DFT results

FeScO₃ [Pnma] by r²SCAN => maximum on-site magnetic moment 3.77 μB, μ_0M_s 0.00 T, energy gain of the FM state over the most stable alternative spin configuration -269 meV per magnetic atom [measured: FeScO3 (R3c): ordered moment 3.71 μB (for Fe, roughly, at 5 K)]
CaBi2SiO6 [P212121] by r²SCAN => formation energy from the elements -2.29 eV per atom